- NiAg2Cu4 (R3m), at 15 GPa: PBEsol volume 12 Å³ per atom
- Ta4HfW5 (P4/mmm): mBEEF density of states within about 0.2 eV of the Fermi level 0.813 states/eV per atom
- Co3Ge2Te2 (R-3m): LDA (remark: doubtful: it includes the strain energy of another functional's geometry) formation energy 0.1 eV per atom
- SrCaIr2In8 (Pmm2): r2SCAN lattice constant a 4.322 Å, lattice constant b 8.699 Å, lattice constant c 7.583 Å, density 8.332 g/cm³, mean distance to the nearest neighbour 2.820 Å
- CeNi (Pm-3m): MACE-MPA-0 (machine-learned potential) elastic Debye temperature 166.8 K
- In4As3Sb (R3m): GFN1-xTB (tight binding) volume 30 Å³ per atom
- Cu5Sn (R32): PET-OMat-S (machine-learned potential) formation energy 0.0 eV per atom
- strontium titanium trioxide (SrTiO3) (R3c): MACE-MPA-0 (machine-learned potential) volume 12 Å³ per atom [measured: SrTiO3 (Pm-3m): volume 11.85 Å³/atom (diffraction)]
- Si3GeC6 (Cm), -1.2% strain applied along the [100] axis: SevenNet-0 (machine-learned potential) volume 10 Å³ per atom
- AgScSe2 (P3m1): r2SCAN formation energy -1.3 eV per atom
- HfTiZr4In4 (P4/m): HSE06 calculated band gap 0.0 eV
- KLaI4 (P4/mmm): LAK formation energy -1.8 eV per atom
- Pd2NiGe4 (R-3m): PBEsol formation energy -0.3 eV per atom
- PuPt5 (R3m): PBEsol density of states within about 0.4 eV of the Fermi level 1.684 states/eV per atom, largest spin moment on one atom 4.502 μB
- niobium(II) oxide (NbO) (P4/nmm): SevenNet-0 (machine-learned potential) (remark: doubtful: the cell is unstable against strain in DFT) shear modulus (Hill average) 44.66 GPa, Young's modulus (Hill average) 125.1 GPa, elastic constant C11 300.8 GPa, elastic constant C12 238.3 GPa, elastic constant C13 144.3 GPa, elastic constant C33 262.1 GPa
- Li2MnSiSe4 (I-42m), +2.25% (001) biaxial strain: PBEsol+SOC net magnetic moment 0.6 μB per atom
- cubic perovskite lanthanum gallium oxide: r2SCAN calculated band gap 3.9 eV [measured: LaGaO3 (orthorhombic perovskite, Pnma): band gap 4.4 eV]
- Fe2B (I4/mcm): PET-OMat-S (machine-learned potential) volume 9 Å³ per atom [measured: volume 9.24 Å³/atom (diffraction)]
- Ag6SeO6 (R-3), -1% (11-20) biaxial strain: PET-OMat-S (machine-learned potential) volume 14 Å³ per atom
- vanadium trichloride (VCl3), ultrathin sheet, lattice fixed to that of TiCl3: r2SCAN mean distance to the nearest neighbour 2.398 Å, height between the outermost atoms 2.656 Å, mean distance from the V site to its 6 nearest neighbours 2.398 Å
- MgAl2Se4 (Ima2), ordered variant in C2: PBEsol mean electron effective mass 0.20 electron masses
- C2H12F6N6Ti (C2/m), at 8 GPa: PET-OMat-S+D3(BJ) (machine-learned potential) lowest optical phonon at the zone centre (negative if imaginary) 88.37 cm⁻¹
- Ga2Al2B3As7 (R3m), at 10 GPa: r2SCAN volume 17 Å³ per atom
- elemental iron (Fe) (Fm-3m), [001]–[110] shear strain: +1.2%: LDA net magnetic moment 0.0 μB per atom [measured: unstrained Fe (phase not stated): saturation moment per atom 2.22 μB (bulk crystalline)]
- SnB2VO6 (R-3), -1.6% strain applied along the [0001] axis: OFR2 largest spin moment on one atom 0.999 μB
- manganese monotelluride (MnTe) (I-4m2): HSE12s largest spin moment on one atom 4.553 μB [measured: MnTe (NiAs type, P63/mmc): ordered moment 5 μB (for Mn)]
- MgMnSi (P4/nmm), -1.2% strain applied along the [001] axis: PBEsol lattice constant a 3.796 Å, lattice constant c 6.250 Å, density 3.958 g/cm³, mean distance to the nearest neighbour 2.490 Å, shortest distance from Si to its first shell of neighbours 2.360 Å, longest distance from Si to its first shell of neighbours 2.360 Å
- CaInSb (P63/mmc), at 2 GPa: HSE06 calculated band gap 0.0 eV
- Pt3Sn (Pmmn): r2SCAN density of states within about 0.2 eV of the Fermi level 0.397 states/eV per atom
- Mg5HgSTe5 (Pmm2): PBEsol (remark: doubtful: two programs disagree under PBEsol) volume 31 Å³ per atom
- SrSiF (R-3m): HSEsol calculated smallest direct gap 1.848 eV, hole mass (harmonic mean over directions) 1.194 m_e
- CF2OS (P21/c), -2.25% biaxial strain in the (010) plane, other dimensions held: r2SCAN+D3(BJ) (remark: doubtful) hole mass (harmonic mean over directions) 3.252 m_e